Computed values

MACE-MPA-0 (machine-learned potential) predicts that Fe5RhPt2 (P3m1) has an atomic volume of 14 Å^3/atom. MACE-MPA-0 (machine-learned potential) gives CsYbBr3 (Pm-3m) an atomic volume of 38 Å^3/atom. HSE06 gives Ta2Pd3Pt3 (Pmmm) an atomic volume of 15 Å^3/atom. In experiments on RbInMo2O8 (P-3m1), the volume is 18.62 Å³/atom (diffraction). PBEsol gives rubidium indium molybdate (P-3m1) an atomic volume of 19 Å^3/atom. r²SCAN predicts that Y3IrAl3SnGe (P-6) ([11-20] axis strained uniaxially by -1.5%) has an atomic volume of 21 Å^3/atom. PET-OMAD-S (machine-learned potential) gives ordered Cd0.8Zn0.2S0.2Te0.2Se0.6 (C2) an atomic volume of 27 Å^3/atom. PBEsol predicts that KLaHf2O6 (Amm2) (at a pressure of 5 GPa) has an atomic volume of 13 Å^3/atom. MACE-MPA-0 (machine-learned potential) predicts that BaGa2GeO6 (R-3) (R-3 site ordering, fraction of unlike pairs = 33%) has an atomic volume of 15 Å^3/atom. r²SCAN predicts that Zr6PtSn (Pm-3) has an atomic volume of 21 Å^3/atom. r²SCAN gives arsenopyrite-type iridium pernitride ((100) in-plane biaxial strain of -0.75%) an atomic volume of 9 Å^3/atom. Measurements on HgTe (F-43m) find a volume of 34.01 Å³/atom (diffraction). Stillinger-Weber (force field) gives mercury telluride (P4_2/mnm) an atomic volume of 36 Å^3/atom. HSE06 predicts that AuCu2InSn4 (P-3m1) has an atomic volume of 22 Å^3/atom. PBEsol gives MoPSb (Cmc2_1) ((100) in-plane biaxial strain of -0.8%) an atomic volume of 17 Å^3/atom. rev-vdW-DF2 predicts that PbHgTe2 (Amm2) (at a pressure of 4 GPa) has an atomic volume of 29 Å^3/atom. PBEsol+D3(BJ) predicts that ordered Ga0.2Al0.8Sb0.4As0.6 (I-4m2) has an atomic volume of 25 Å^3/atom. SevenNet-0 (machine-learned potential) gives CaSn2Se3 (P-3m1) an atomic volume of 28 Å^3/atom. Experimentally, AsSe (P21/c) at ambient pressure has a volume of 26.63 Å³/atom (diffraction). rev-vdW-DF2 predicts that arsenic monoselenide (C2/c) (at a pressure of 3 GPa) has an atomic volume of 23 Å^3/atom. PBEsol predicts that K3AlF6 (I4/m) has an atomic volume of 15 Å^3/atom. r²SCAN+D3(BJ) gives C5H5ClIAs (P2_1/m) (at a pressure of 1 GPa) an atomic volume of 15 Å^3/atom. r²SCAN gives LaCu2BiO2Se2 (P4mm) an atomic volume of 18 Å^3/atom. PBEsol predicts that Ni2SiSe4 (Fd-3m) has an atomic volume of 18 Å^3/atom. HSE06 gives InGaAl2N4 (C2/m) an atomic volume of 10 Å^3/atom. PET-OMat-S (machine-learned potential) predicts that CdScPdNi (P4_2/mmc) has an atomic volume of 17 Å^3/atom. PBEsol predicts that MnPd3Ag4 (Immm) (spins alternating (001) planes) has an atomic volume of 15 Å^3/atom. GAM predicts that Ba2CuNi3P8 (P-4m2) ([110] axis strained uniaxially by -1.2%) has an atomic volume of 18 Å^3/atom. In the lab, BaTiS3 (P63/mmc) shows a volume of 22.92 Å³/atom (diffraction). SOGGA gives barium titanium sulfide (P4mm) (remark: doubtful) an atomic volume of 21 Å^3/atom. Experiment gives C14H12O8S4 (P-1) at ambient pressure a volume of 11.43 Å³/atom (100 K, diffraction). r²SCAN+D3(BJ) gives C14H12O8S4 (P-1) (at a pressure of 4.5 GPa) an atomic volume of 9 Å^3/atom. LAK gives CoNi3Ge2 (P4mm) an atomic volume of 13 Å^3/atom. CHGNet 0.3.0 (machine-learned potential) gives Ba2Fe2OSe2H2 (I4/mmm) an atomic volume of 19 Å^3/atom. SevenNet-l3i5 (machine-learned potential) gives Hf2CrMn (Fm-3m) an atomic volume of 17 Å^3/atom. Measurements on unstrained As (R-3m) find a volume of 21.33 Å³/atom (78 K, diffraction). r²SCAN+D3(BJ) gives gray arsenic ([1-100] axis strained uniaxially by +1%) an atomic volume of 22 Å^3/atom. HSE06+D3 gives La2SnBr2 (R-3m) an atomic volume of 36 Å^3/atom.